Computed values

r2SCAN run on Zr2MgO5 (Cmcm, #63) finished: crystal density = 4.42 g/cm³, energy relative to the most stable decomposition products = 56 meV atom⁻¹, cohesive energy per atom = 6.90 eV per atom
r²SCAN+U run on iron orthosilicate (Fe2SiO4) (R-3, #148) finished: calculated E_g (direct) = 2.12 eV
r²SCAN+rVV10 run on SnTa2O6 (C2/c) finished: mean atomic volume = 12.8 A^3/atom [measured: SnTa2O6 (Cc): volume = 12.85 Å³/atom (diffraction)]
r2SCAN run on omega-phase Al7Cu2Fe finished: crystal density = 4.29 g/cm³, energy relative to the most stable decomposition products = 9 meV atom⁻¹, cohesive energy per atom = 3.97 eV per atom, total density of states (TDOS) at E_F = 0.24 per eV per atom [measured: density = 4.3 g/cm³ (tetragonal, β(FeCu))]
r2SCAN run on Sn3Zn10O13 (P-3m1, #164) finished: net magnetic moment μ = 0.00 Bohr magnetons per atom
HSE06 with spin-orbit coupling run on Pd2CsS3 (R-3m, #166) finished: minimum direct gap minus fundamental gap from HSE06 with spin-orbit coupling = 0.00 eV, HSE06 band gap reduction due to spin-orbit coupling = 0.02 eV
r2SCAN run on BiYO3 (Pnma, #62) finished: bulk modulus B_0 = 123 GPa
DD-RSH-CAM with spin-orbit coupling run on AlAgSiTe4 (I-4, #82) finished: calculated band gap = 1.99 eV
HSE06 run on BaPrAlO4 (P212121) (remark: 4f levels left out) finished: calculated E_g (direct) = 5.91 eV
r2SCAN run on PbPd5As (P4/mmm, #123) finished: shear modulus G = 34 GPa, Young's modulus = 96 GPa
r2SCAN run on In2V2O7 (Fd-3m) (remark: the magnetic order is undecided) finished: net magnetic moment μ = 0.18 Bohr magnetons per atom
r²SCAN+rVV10 run on Al2ZnSeS3 (Pnma, #62) finished: bulk modulus B_0 = 50 GPa